{"compound": "Tl2Cu2SnS4", "space_group": "No. 72", "method": "HSE06, corrected for spin-orbit coupling", "calculated least direct gap [eV]": 1.61}
{"compound": "cubic perovskite potassium manganese fluoride", "method": "BLYP", "formation energy [eV per atom]": -2.70}
{"compound": "Fe2Ge3", "space_group": "No. 116", "method": "BEEF-vdW", "spin moment of Fe [μB]": 1.01}
{"compound": "LuCo3B2", "space_group": "No. 191", "method": "MS2", "volume [Å³ per atom]": 10.4, "experimental value": "volume 10.77 Å³/atom (diffraction)"}
{"compound": "LiYbW2O8", "space_group": "No. 13", "method": "HSEsol", "formation energy [eV per atom]": -2.55}
{"compound": "LuFe2O4", "space_group": "No. 166", "method": "rev-vdW-DF2", "volume [Å³ per atom]": 12.1, "experimental value": "volume 12.34 Å³/atom (diffraction)"}
{"compound": "rhombohedral potassium iodate", "method": "revPBE", "remark": "it relaxed far from the starting structure", "lattice constant a [Å]": 6.458, "lattice constant c [Å]": 8.968}
{"compound": "tetragonal gadolinium dicarbide", "method": "vdW-DF-cx", "volume [Å³ per atom]": 14.1}
{"compound": "β-NaFeO2-type lithium thiogallate", "method": "DFT-PBE", "formation energy [eV per atom]": -1.04}
{"compound": "Cs2CdSn3Se8", "space_group": "No. 19", "system": "geometry from r2SCAN plus rVV10 nonlocal correlation", "method": "PBEsol-1/2", "calculated band gap [eV]": 1.87, "experimental value": "band gap 2.16 eV (orthorhombic)"}
{"compound": "RbPb2Cl5", "space_group": "No. 14", "method": "PBE+D3", "formation energy [eV per atom]": -1.54}
{"compound": "CoCO3", "space_group": "R-3c", "method": "optB88-vdW", "elastic constant C33 [GPa]": 154, "elastic constant C44 [GPa]": 50.4, "elastic constant C66 [GPa]": 65.5}
{"compound": "Bi2O2Se", "space_group": "I4/mmm", "system": "on the r2SCAN structure", "method": "r²SCAN with independent particles and G0W0's gap, where absorption reaches 1 per μm", "remark": "by direct transitions alone, 0.95 eV above the indirect gap", "calculated optical gap [eV]": 2.14}
{"compound": "lithium gallate", "space_group": "No. 33", "method": "DFT (LDA)", "lattice constant a [Å]": 5.331, "lattice constant b [Å]": 6.256, "lattice constant c [Å]": 4.939, "experimental value": "a = 5.402, b = 6.372, c = 5.007 Å (orthorhombic wurtzite-like, 300 K, Pna21 setting, on the paper's own axes)"}
{"compound": "EuSe2", "space_group": "I4/mcm", "method": "rev-vdW-DF2", "volume [Å³ per atom]": 25.3}
{"compound": "KZn4(BO3)3", "space_group": "No. 13", "method": "optB86b-vdW", "lattice constant a [Å]": 6.870, "lattice constant b [Å]": 5.020, "lattice constant c [Å]": 12.465, "cell angle β [degrees]": 91.97}
{"compound": "samarium aluminate", "space_group": "No. 62", "method": "r²SCAN0", "lattice constant a [Å]": 5.260, "lattice constant b [Å]": 7.424, "lattice constant c [Å]": 5.256, "experimental value": "a = 5.29, b = 7.474, c = 5.291 Å (diffraction, on the paper's own axes)"}
{"compound": "tetragonal barium tungstate", "method": "revPBE+D3", "electronic permittivity": 3.38}
{"compound": "gadolinium aluminate perovskite", "space_group": "No. 62", "method": "DFT (LDA)", "volume [Å³ per atom]": 10.0, "experimental value": "volume 10.38 Å³/atom (295 K, diffraction)"}
{"compound": "CsCl-type CsBr", "space_group": "Pm-3m", "method": "PBE0", "TO phonon at Γ [cm⁻¹]": 60.0, "experimental value": "zone-centre TO phonon 9.2 meV"}
{"compound": "cubic cobalt diselenide", "space_group": "No. 205", "method": "vdW-DF-cx", "volume [Å³ per atom]": 16.0, "experimental value": "volume 16.76 Å³/atom (diffraction)"}
{"compound": "L12 Fe3Pt", "space_group": "Pm-3m", "method": "RPBE", "magnetic moment [μB per atom]": 2.18, "experimental value": "saturation moment per atom 2.15 μB"}
{"compound": "CaC2", "space_group": "I4/mmm", "method": "DFT (LDA)", "calculated band gap [eV]": 0.87}
{"compound": "Na2MoO4", "space_group": "Fd-3m", "method": "revPBE", "remark": "of the electrons alone, at long wavelengths", "refractive index": 1.66, "birefringence": 0.000, "experimental value": "refractive index 1.714"}
{"compound": "NaBa2Cu3S5", "space_group": "No. 12", "system": "structure relaxed at the r²SCAN level", "method": "CAM-B3LYP", "calculated least direct gap [eV]": 4.97}
{"compound": "post-perovskite CaPtO3", "method": "revTPSS", "lattice constant a [Å]": 3.154, "lattice constant b [Å]": 9.867, "lattice constant c [Å]": 7.374, "experimental value": "a = 3.126, b = 9.92, c = 7.351 Å (on the paper's own axes)"}
{"compound": "URu2Si2", "space_group": "No. 139", "method": "DFT-HSE06", "spin moment of U [μB]": 2.35, "experimental value": "ordered moment 0.03 μB (for U, approximate saturation moment)"}
{"compound": "monazite neodymium phosphate", "method": "LAK", "volume [Å³ per atom]": 12.5, "experimental value": "volume 12.14 Å³/atom (diffraction)"}
{"compound": "monoclinic Ga2S3", "space_group": "Cc", "method": "PBE0", "formation energy [eV per atom]": -0.80, "experimental value": "formation enthalpy -122.8 kcal/mol (298 K)"}
{"compound": "forsterite (magnesium orthosilicate)", "method": "DFT-r2SCAN", "elastic constant C44 [GPa]": 85.4, "elastic constant C66 [GPa]": 71.0}
{"compound": "MAX-phase Ti2GaN", "method": "rVV10", "bulk modulus [GPa]": 155, "experimental value": "bulk modulus 189 GPa (anvil cell compression)"}
{"compound": "NbSe3", "space_group": "P21/m", "method": "revPBE", "remark": "it relaxed far from the starting structure", "formation energy [eV per atom]": -0.62}